Computed values

Within PBE, rock-salt lithium fluoride is found to have a volume per atom of 8.4 Å³/atom. Experiment gives it a volume of 8.17 Å³/atom (diffraction).

Within TPSS, Ti3VO8 in Cmmm (+2.4% biaxial strain in the (001) plane) is found to have a magnetic moment per atom of 0.08 Bohr magnetons per atom.

Within HSE06@PBE, a 2D form of Ga₈SSe₅Te₂ (remark: doubtful) is found to have an ionization energy of 5.97 eV.

InAl3AsBi3 in Cm (+2.4% biaxial strain in the (001) plane) was studied in r2SCAN, where its E_strain equals 8.822 meV/atom and its average in-plane normal stress (+ tensile, − compressive) equals 1.850 GPa.

trigonal strontium cerate (SrCeO₃) in P3m1, No. 156 (-1% (0001) biaxial strain) was studied in PBEsol0, where its theoretical min. direct gap equals 4.379 eV.

Within PBE, VFe2PtSb8 in P2/m is found to have a volume per atom of 22.1 Å³/atom.

MoN in P63/mmc was studied in TPSS, where its near-Fermi-level density of states (DOS, window half-width ≈ 0.2 eV) equals 0.370 states/eV per atom.

hexagonal PtSb in P6₃/mmc, No. 194 (using the NiSb cell parameters) was studied in LDA (VWN), where its near-Fermi-level density of states (DOS, window half-width ≈ 0.2 eV) equals 0.329 states/eV per atom and its mean magnitude of the group velocity on the Fermi surface equals 8.629 10⁵ m/s.